Crystal, Space group, System, Functional, Result, expt.
LuVO3, Pnma, -, r2SCAN, volume 10.9 Å³/atom, -
Mo4Y2O15, P21/c, -, HSE06, computed band gap Eg 4.80 eV, "band gap = 3.5 eV (monoclinic, powder, UV-vis diffuse reflectance)"
Sc2Mo, P4/nmm, -, r2SCAN, volume 21.4 Å³/atom, -
Nb5TiC5, Cm, -, PBEsol, elastic shear modulus 177 GPa; E 432 GPa, -
BiCuOSe (bismuth copper oxyselenide), P4/nmm, -, HSE06, p-type Fermi surface complexity factor calculated with the HSE06 hybrid functional 6.2; hole mass mh along the lowest-mass direction with the HSE06 hybrid functional 0.63 m_e; largest principal hole effective mass (HSE06) 1.40 m_e; smallest HSE06-calculated vertical energy distance from the hole band to the next band near the VB edge 0.20 eV; assured hole Fermi surface complexity factor (HSE06) 1.3; assured valence-band density of states effective mass at the HSE06 level 0.95 m_e, -
Nb3Pt, Fm-3m, (110) surface, r2SCAN, WF 4.50 eV, -
ZnAl2Te4, I-4, -, DD-RSH-CAM with spin-orbit coupling, computed Eg^dir − Eg (DD-RSH-CAM) 0.18 eV, -
Cu12SbO16P3, P3m1, -, r2SCANh, formation energy from the elements -1.15 eV/atom, -
Sc2Pt2O7, Fd-3m, -, "the study of doping limits (r2SCAN, against HSE06's band edges)", n-type Fermi-level limit below EC 0.68 eV; p-type doping limit relative to the valence band maximum 0.14 eV; lesser of the p-type doping limit above EV and the n-type doping limit below EC 0.14 eV, -
YAgGe, P-62m, -, r2SCAN, elastic shear modulus 57 GPa; E 141 GPa, -
TiMgHo2O6, P21/c, (010)-oriented surface, r2SCAN, γ_surf 1.47 J/m2, -
defect chalcopyrite CdGa2Te4, I-4, -, HSE06, computed band gap Eg 2.00 eV, -
alpha-copper(II) iodate, -, (10-1)-oriented surface, r2SCAN+U, ionisation energy 7.35 eV, -
ordered Cd0.5Zn0.5S, P-4m2, Bi incorporated on the S sublattice, "the study of a defect (r2SCAN, against HSE06's band edges)", mid-gap defect formation energy in the most favourable chemical-potential limit 1.93 eV, -
ordered Hf0.75Zr0.25N, P63/mmc, -, PBEsol, volume 11.5 Å³/atom, -
AgBi2, P31m, -, r2SCAN+D4, ρ_calc 10.78 g/cm³; electronic density of states at the Fermi level N(EF) 0.389 per eV per atom, -
In8Ba8O19, Cm, -, r2SCAN, formation energy from the elements -2.28 eV/atom, -
ordered CdTe0.25Se0.75, Pmm2, Ge incorporated on the Te sublattice, "the study of a defect (r2SCAN+rVV10, along one configuration coordinate)", Huang-Rhys factor of the defect 270.9, -
Al2Ca, Imma, -, r2SCAN, elastic shear modulus 37 GPa; E 92 GPa, Al2Ca (Fd-3m): Young's modulus = 85.5 GPa (nanoindentation)
Sn3Zr5N, P63/mcm, (10-10)-oriented surface, the study of adsorption in HSE06 (starting from r2SCAN's structures), E_ads(H) from HSE06 -0.822 eV, -
Cu9Mn3Ce2P7, P-6, -, r2SCAN, formation energy from the elements -0.57 eV/atom, -
SnTi4Sb, I4mm, (001)-oriented surface, RPBE, E_ads(H) from RPBE 0.29 eV; RPBE Ead(OH) -1.08 eV; E_ads(H) − E_ads(OH) (RPBE) 1.37 eV, -
Zr5N6, C2/m, (11-1)-oriented surface, LDA, WF 2.94 eV, -
Ir2AlO6, P42/mnm, -, r2SCAN, magnetic moment per atom 0.00 μ_B/atom, -
IrSc2O6, P42/mnm, -, r2SCAN, formation energy from the elements -2.42 eV/atom, -
KBa4Sb3O, I4/mcm, -, r2SCAN+rVV10, incompressibility 29 GPa, -
Bi2MoO6, Cmce, -, r2SCAN+rVV10, formation energy from the elements -1.75 eV/atom, -
ordered Hf0.75Zr0.25O2, P-1, -, "G₀W₀@r2SCAN, before the exciton", one-shot GW bandgap before subtracting the exciton binding energy 5.98 eV, -
BaSi2-type strontium digermanide, -, (001)-oriented surface, the study of adsorption in HSE06 (starting from r2SCAN's structures), E_ads(O) from HSE06 0.03 eV; E_ads(S) from HSE06 -0.60 eV; E_ads(O) − E_ads(S) (HSE06) 0.63 eV, -
Cs2S2 (dicesium disulfide), Immm, -, r2SCAN+rVV10, ρ_calc 3.30 g/cm³; formation energy ΔEcp relative to the most competing phases 12 meV per atom; cohesive energy 3.08 eV/atom, density = 3.83 g/cm³
Nb3Mo2Ru, Cmmm, (100) surface, r2SCAN, γ_surf 2.76 J/m2, -
ordered TbSe0.5S0.5, R-3m, -, r2SCAN, volume 22.7 Å³/atom, -